Calculated properties

At the MACE-MPA-0 (machine-learned potential) level, tetragonal CoPd8 (No. 139) shows a mean atomic volume of 15.0 Å^3/atom.

At the r2SCAN meta-GGA level, La2PbSnO6 (R3) shows a mean atomic volume of 16.2 Å^3/atom.

According to DFT (PBEsol), zircon-type scandium vanadate has a mean atomic volume of 11.6 Å^3/atom. When it is measured, the volume is 11.72 Å³/atom (diffraction).

At the PET-MAD-S 1.6 (machine-learned potential) level, triclinic Sr2Pt2GaSn3 (No. 1) shows a mean atomic volume of 24.5 Å^3/atom.

According to DFT (PBEsol), tetragonal CaPd2PAs (No. 107) has a mean atomic volume of 17.4 Å^3/atom.

At the MACE-MPA-0 (machine-learned potential) level, orthorhombic CuSn4 (No. 68) shows a mean atomic volume of 24.6 Å^3/atom.

At the MACE-MPA-0 (machine-learned potential) level, orthorhombic Co5Ga6 (No. 71) shows a mean atomic volume of 12.7 Å^3/atom.

At the DFT (PBEsol) level, Ca3ScTi2O9 (P-3m1) shows a mean atomic volume of 12.0 Å^3/atom.

At the HSE06 hybrid DFT level, Zr2TiV3N8 (Cm) shows a mean atomic volume of 9.8 Å^3/atom.

At the r2SCAN meta-GGA level, cubic ordered Na0.75Li0.25TiIrSn (No. 215) shows a mean atomic volume of 16.4 Å^3/atom.

According to r2SCAN+SOC, LaSnSe (P4/nmm) has a mean atomic volume of 28.6 Å^3/atom.

According to DFT (PBEsol), hexagonal RbTe (No. 189) has a mean atomic volume of 44.8 Å^3/atom.

According to DFT (PBEsol), monoclinic InAl2B (No. 12) has a mean atomic volume of 17.2 Å^3/atom.

According to DFT (PBEsol), monoclinic Sn2Ge5C (No. 6) has a mean atomic volume of 22.4 Å^3/atom.

According to r2SCAN meta-GGA, monoclinic ordered Zr1.25Ti0.75O (No. 8) has a mean atomic volume of 14.7 Å^3/atom.

At the DFT (PBEsol) level, GaAl4As4Sb (Cm) shows a mean atomic volume of 24.1 Å^3/atom.